Calculated properties

formula	symmetry	case	theory	remark	result	lab value
Ge4SnTe5	#166	-	PBEsol	-	lowest optical-branch frequency at the BZ center (negative for an imaginary mode) -64.48 cm-1	-
MgPt2Al	I4/mmm	-	PET-OMat-S (machine-learned potential)	-	bulk elastic modulus 157 GPa	-
Ca3As2P	#189	-0.75% uniaxial strain along [0001]	r2SCAN	-	lattice parameter a 7.790 angstrom; c lattice constant 5.804 angstrom; density ρ 3.278 g cm⁻³; nearest-neighbor distance averaged over all atoms 2.701 angstrom; shortest As nearest-neighbour distance 2.539 angstrom; longest As bond length in the first coordination shell 2.539 angstrom	-
SbTeI	#156	-	LDA	-	mean atomic volume 34 Å³ per atom	SbTeI (C2/m): volume = 34.63 Å³/atom (diffraction)
Ru2Si	Fm-3m	at 12 GPa	LDA	-	mean atomic volume 14 Å³ per atom	-
Ta2Ti4C3	P3m1	-	r2SCAN	-	density ρ 8.140 g cm⁻³; nearest-neighbor distance averaged over all atoms 2.137 angstrom; lattice parameter a 3.068 angstrom; c lattice constant 14.75 angstrom; avg. NN distance at the Ti site (3 neighbors) 2.127 angstrom	-
CuAgZr2	#123	-	PBEsol	-	mean atomic volume 18 Å³ per atom	-
SrCaY2Au4Zn4	C2/m	-2.4% biaxial strain in the (001) plane	MACE-MPA-0 (machine-learned potential)	-	mean atomic volume 22 Å³ per atom	-
Li2SiF6	#162	on the lattice of Li2TiF6	M05-2X	-	theoretical energy band gap 14.5 eV	-
VZrN2	#51	-	PBEsol	-	total magnetic moment per atom 0.1 μ_B/atom	-
HfPdGa	P-6m2	-	PET-OMAD-S (machine-learned potential)	without LO-TO splitting	top zone-centre optical mode 231 cm-1	-
Mg2CdS2Se	#36	-	r2SCAN	-	heat of formation -1.3 eV per atom	-
GaSc4PS2	#10	-	r2SCAN	-	electron-phonon coupling constant λ 0.180; conduction-electron mean free path at 300 K 12.68 nm	-
Al2SrO4	#5	-	PBEsol	-	static k value 12	-
Zn4CdS3Te2	#160	at 1 GPa	r2SCAN	-	lowest optical-branch frequency at the BZ center (negative for an imaginary mode) 27.59 cm-1	-
HfSiO4	#141	+2% biaxial strain in the (110) plane	r2SCAN	without LO-TO splitting	top zone-centre optical mode 995 cm-1	unstrained HfSiO4 (I41/amd): highest zone-centre phonon = 1018 cm⁻¹ (Raman spectroscopy)